Simulation summary

Within G₀W₀@r²SCAN, Bi1 Ge1 Te3 (space group P-31m) is found to have a calculated E_g (G0W0) of 0.84 eV.

Ga2 I8 Sn1 (space group C2/m) was studied in r²SCAN+rVV10, where its shallow-donor binding energy in the hydrogenic effective-mass approximation equals 226.09 meV, its donor Bohr radius equals 4.7 Å and its effective static dielectric constant seen by a point charge equals 7.3.

Within r²SCAN+rVV10, the Bi2 O9 Si3(0001) surface (space group P6_3/m) is found to have an electron affinity (semilocal DFT) of 0.47 eV and an ionisation potential from a semi-local functional of 4.68 eV.

Fe6 Ge6 Mn1 (space group P6/mmm) was studied in r2SCAN meta-GGA, where its elongation of the Wulff shape equals 1, its particle flatness (Wulff model) equals 1.03, its dominant facet family's share of the equilibrium crystal shape (ECS) area equals 36 %, its weighted surface energy of the Wulff shape equals 1.28 J/m2, its formation energy E_f of 5 nm NPs equals 0.099 eV/atom and its sphericity Ψ of the equilibrium particle shape equals 0.95.

Within r2SCAN meta-GGA, rhombohedral barium metatitanate is found to have an enthalpy of formation of -3.41 eV/atom. When BaTiO3 (P4mm) is measured, the formation enthalpy is -1659.8 kJ/mol (298 K).

Nd1 O9 Ta3 (space group P2_1/m) was studied in r2SCAN meta-GGA, where its bulk modulus B_0 equals 146 GPa.

Ca8 Y1 (space group I4/mmm) was studied in DFT (PBEsol), where its magnetic moment equals 0.00 μB/atom.

Within r²SCAN+rVV10, the N1 Nd3 Se3(001) surface (space group Pnma) is found to have a γ_surf of 0.58 J/m2.

Within the study of a defect (r²SCAN+rVV10, against HSE06's band edges), P on Se's site in HgZn3Se4 (space group Pmn21) is found to have a mid-gap defect formation energy in the most favourable chemical-potential limit of 1.00 eV.

Be1 In2 Se4 (space group I-42m) was studied in r²SCAN+rVV10, where its shallow-donor binding energy in the hydrogenic effective-mass approximation equals 23.6 meV, its donor Bohr radius equals 30.0 Å and its effective static dielectric constant seen by a point charge equals 10.2.

Sb on Si's site in AgCuCdSiTe4 (space group I-4) was studied in the study of a defect (r²SCAN+rVV10, against HSE06's band edges), where its mid-gap defect formation energy in the most favourable chemical-potential limit equals 1.14 eV.

Within HSE06 hybrid DFT, ordered Mg0.25Zn0.75Te (space group Pmn2_1) is found to have a calculated band gap E_g of 2.50 eV. In experiments on Mg0.25Zn0.75Te (alloy, F-43m), the band gap is 2.4 eV (UV-vis-NIR transmittance).

Within r2SCAN meta-GGA, the Be1 Ge1 Sb2(110) surface (space group I-42d) is found to have a ΔE_ads of undissociated H2O at the r²SCAN level of -1.10 eV.

the Cu5 Pd5 Sm2(021) surface (space group Cmmm) was studied in r2SCAN meta-GGA, where its γ_surf equals 1.47 J/m2.

Within r2SCAN meta-GGA, Sn1 Ta1 Ti2 (space group Fm-3m) is found to have an enthalpy of formation of -0.22 eV/atom.

Within r2SCAN meta-GGA, Ba1 O3 Pd1 (space group Pm-3m) is found to have an enthalpy of formation of -1.48 eV/atom.

La1 Mn1 Sb3 (space group Pbcm) was studied in r²SCAN+rVV10, where its enthalpy of formation equals -0.71 eV/atom.

Within HSE06 hybrid DFT, C2 F5 La1 N4 Sr3 (space group Cm) is found to have a calculated band gap E_g of 5.48 eV.

Fe4 Ni1 (space group I4/m) was studied in r2SCAN meta-GGA, where its largest atomic magnetic moment equals 2.88 Bohr magnetons, its net magnetization equals 2.40 T, its absolute DOS spin polarization at E_F equals 56 % and its ferromagnetic stabilization energy relative to the lowest competing magnetic order equals 198 meV per magnetic atom. In experiments on Fe0.8Ni0.2 (alloy), the saturation moment per atom is 2.22 μB.

Within a hydrogen-like model (on r²SCAN's band mass), H(i) in Ge1 In4 Se4 (space group Pa-3) (remark: a hydrogen-like estimate) is found to have a depth of the donor charge transition level from the CBM of 0.01 eV and a depth of the defect's deepest level from the nearer band edge of 0.01 eV.

Within DD-RSH-CAM, as a correction to r²SCAN+rVV10, the tetraboron carbide(010) surface (space group Cm) (remark: a learned potential puts a cut that couldn't be used 0.47 J/m² lower) is found to have a depth of the DD-RSH-CAM conduction band minimum below the vacuum level of 2.24 eV and an IP (DD-RSH-CAM, most stable surface) of 6.26 eV.

tau-V2Co21B6 was studied in r2SCAN meta-GGA, where its density equals 8.37 g/cm3, its decomposition energy (negative if stable) equals 40 meV atom⁻¹, its cohesive energy per atom equals 5.19 eV/atom and its DOS(E_F) equals 0.71 per eV per atom.

Ca1 Sb2 Te4 (space group R3m) was studied in r2SCAN meta-GGA, where its mean atomic volume equals 32.8 Å³ per atom.

Within DD-r²SCANH with spin-orbit coupling, La2ReO5 (space group I4/m) is found to have a DD-r2SCANH minimum direct gap minus fundamental gap of 0.01 eV.

the hexagonal tantalum disilicide(11-20) surface was studied in r2SCAN meta-GGA, where its γ_surf equals 2.28 J/m2.

the olivine-type Mg2SnSe4(100) surface was studied in r2SCAN meta-GGA, where its ionization potential (IP) equals 6.49 eV.

Na1 O6 Si2 Tb1 (space group P-1) was studied in HSE06 hybrid DFT (remark: 4f levels left out), where its calculated band gap E_g equals 6.06 eV.

Au1 N1 Sc3 (space group Pm-3m) was studied in r2SCAN meta-GGA, where its mean atomic volume equals 16.8 Å³ per atom.

Na(i) in ordered ZnTe0.8Se0.2 (space group P3m1) was studied in r²SCAN+rVV10, where its volume occupied by a single inserted Na atom equals 22.7 Å3 and its change in the cell's net magnetic moment due to a single sodium interstitial equals 0.00 Bohr magnetons.

Within r²SCAN+rVV10, C1 Hf1 Rh3 (space group Pm-3m) is found to have a density of 12.21 g/cm3, a decomposition energy (negative if stable) of 321 meV atom⁻¹, a cohesive energy per atom of 6.74 eV/atom and a DOS(E_F) of 1.06 per eV per atom.

Within r²SCAN+rVV10, the (113) surface of Ba2YGaTe5 (space group Cmc21) is found to have a γ_surf of 0.52 J/m2.

Within HSE06 hybrid DFT, Ba1 Nd2 O5 Zn1 (space group I4/mcm) (remark: 4f levels left out) is found to have a calculated E_g (direct) of 4.73 eV.